Within TPSSh, Rb2Sn2AsBi in P3m1, No. 156 (on the lattice of Rb2Sn2SbBi) (remark: doubtful: the step to a band edge, which was taken from another method's bands, may not hold here) is found to have a calculated lowest direct band-gap energy E_dir of 0.555 eV.
NbVN in P4/nmm, No. 129 was studied in MACE-MPA-0 (machine-learned potential), where its lowest q = 0 optical phonon frequency ν_opt (minus sign if imaginary) equals 73.04 1/cm.
YNi2P2 in P4/nmm, No. 129 was studied in DFT (r2SCAN), where its DOS within ~0.2 eV of EF equals 0.320 states/eV per atom.
HgZnSe2 in Cm (Pm order with 50% unlike pairs) was studied in DFT (r2SCAN), where its ΔE relative to the R3m configuration equals 0.018 meV atom⁻¹.
Within DFT (r2SCAN), HfNb2Si2C5 in R3m, No. 160 (-4.5% biaxial strain in the (0001) plane) is found to have a calculated E_gap of 0.00 eV.
Within SevenNet-l3i5 (machine-learned potential), MnNi4Au in P-1, No. 2 (remark: not the ground state) is found to have a heat of formation of 0.04 eV atom⁻¹.
Nb2MoO8 in Cmm2, No. 35 (-1.2% uniaxial strain along [010]) was studied in hybrid DFT (HSE06), where its calculated E_gap equals 2.68 eV.
RbVN2 in Fd-3m, No. 227 was studied in DFT (LDA), where its electron effective mass m* equals 0.19 m_e.
Ga2B2As3Sb in P3m1 (+2% biaxial strain in the (10-10) plane) was studied in MS2, where its calculated E_gap equals 0.00 eV.
When C5H7Cl2N5 (Pnma) is measured, the volume is 10.73 Å³/atom (150 K, diffraction). Within r²SCAN+D3(BJ), C5H7Cl2N5 in Pnma, No. 62 is found to have a V/N of 10.6 Å3/atom.
Within DFT (r2SCAN), RhNi3Ag2 in Amm2 is found to have a net magnetization of 0.47 μB per atom.
Mn3Fe2Co2 in R3m, No. 160 was studied in BEEF-vdW, where its calculated E_gap equals 0.00 eV.
Within DFT (r2SCAN), TiMoReS6 in P3m1 (at 2 GPa) is found to have a DOS within ~0.2 eV of EF of 0.325 states/eV per atom, an electron spin polarization in an energy window around EF of 52.70 % and a largest local magnetic moment (spin contribution) of 0.473 μ_B.
Within DFT (PBEsol), Ba3As2S8 in P-3m1 (-1.5% biaxial strain in the (0001) plane) is found to have an E_onset (α = 10 μm⁻¹) of 2.826 eV, a 589 nm reflectivity of 23.50 %, a n at 589 nm of 2.864, an extinction coefficient κ (λ = 589 nm) of 0.210, a n at 193 nm of 2.144 and an extinction coefficient κ (λ = 193 nm) of 2.237.
Tl2ZnF4 in I4/mmm, No. 139 was studied in DFT (r2SCAN), where its hole conductivity effective mass (directional harmonic mean) equals 1.649 m_e.
Within r²SCAN+D4, RbMg4Sb3 in P4/mmm, No. 123 (+0.5% uniaxial strain along [001]) is found to have a hole conductivity effective mass (directional harmonic mean) of 0.558 m_e, a strain energy of 0.081 meV atom⁻¹ and a uniaxial stress (tension positive) of 0.167 GPa.
In2GeS in Pmm2 was studied in DFT (r2SCAN), where its ΔE relative to the I-42d configuration equals 21.08 meV atom⁻¹.
Within PBEsol+SOC, SrCuMnGe2 in I-4m2, No. 119 is found to have a DOS within ~0.2 eV of EF of 0.530 states/eV per atom, a largest local magnetic moment (spin contribution) of 3.186 μ_B and a largest orbital moment magnitude on any atom of 0.013 μ_B.
Within DFT (PBEsol), UIr2Ge2 in I4/mmm, No. 139 (remark: not the ground state) is found to have a DOS within ~0.2 eV of EF of 1.761 states/eV per atom, an electron spin polarization in an energy window around EF of 69.70 % and a largest local magnetic moment (spin contribution) of 1.954 μ_B.
Within hybrid DFT (HSE06), Al7PSb6 in I-4m2 is found to have a calculated lowest direct band-gap energy E_dir of 1.453 eV, a modulus of rigidity (Hill average) of 34.52 GPa, a VRH-averaged elastic modulus E of 86.85 GPa, a stiffness matrix element C11 of 112.1 GPa, a stiffness matrix element C12 of 24.52 GPa and a stiffness matrix element C13 of 43.51 GPa.
CrPSe3 in C2/m, No. 12 was studied in hybrid DFT (HSE06), where its largest local magnetic moment (spin contribution) equals 3.183 μ_B.
C26H28N4O2 in P21/c, No. 14 (at 0.5 GPa) was studied in rVV10 (remark: without LO-TO splitting), where its top zone-centre optical mode equals 3118 1/cm.
1T-VSe2 (at 0.5 GPa) was studied in rVV10, where its stiffness matrix element C12 equals 16.45 GPa, its stiffness matrix element C13 equals 24.06 GPa, its stiffness matrix element C33 equals 50.62 GPa, its stiffness matrix element C44 equals 16.04 GPa, its largest local magnetic moment (spin contribution) equals 0.823 μ_B and its Poisson's ratio (Hill) equals 0.248.
Within MS1, BiSbO2Se in Cmmm, No. 65 is found to have a V/N of 17.9 Å3/atom.
Ba4CaO5 in I4/m, No. 87 was studied in MACE-MPA-0 (machine-learned potential), where its heat of formation equals -2.63 eV atom⁻¹.
CoPt3Al12 in P4/mmm, No. 123 was studied in DFT (PBEsol), where its heat of formation equals -0.41 eV atom⁻¹.
Within BEEF-vdW, TaV5Rh2 in P-4m2 (+2% biaxial strain in the (001) plane, other dimensions held) is found to have a strain energy of 17.06 meV atom⁻¹ and a ⟨σ∥⟩ (tension positive) of 9.399 GPa.
Ti2RuNi2Si5 in P4/mmm, No. 123 was studied in DFT (r2SCAN), where its V/N equals 12.7 Å3/atom.
Within hybrid DFT (HSE06), CoSCl in C2/m, No. 12 (on the lattice of VSCl) is found to have a calculated E_gap of 2.71 eV.
Al5Sb4As in R-3m, No. 166 was studied in DFT (LDA), where its DOS within ~0.2 eV of EF equals 0.435 states/eV per atom.
Within DFT (r2SCAN), CdHg2ZnTe4 in I-4 (-1.6% biaxial strain in the (001) plane) is found to have a calculated E_gap of 0.40 eV.
NaTe in P63/mmc, No. 194 (at 0.5 GPa) was studied in PET-OMat-S (machine-learned potential) (remark: doubtful: the cell's symmetry or starting geometry may have kept it from a lower structure), where its V/N equals 32.6 Å3/atom.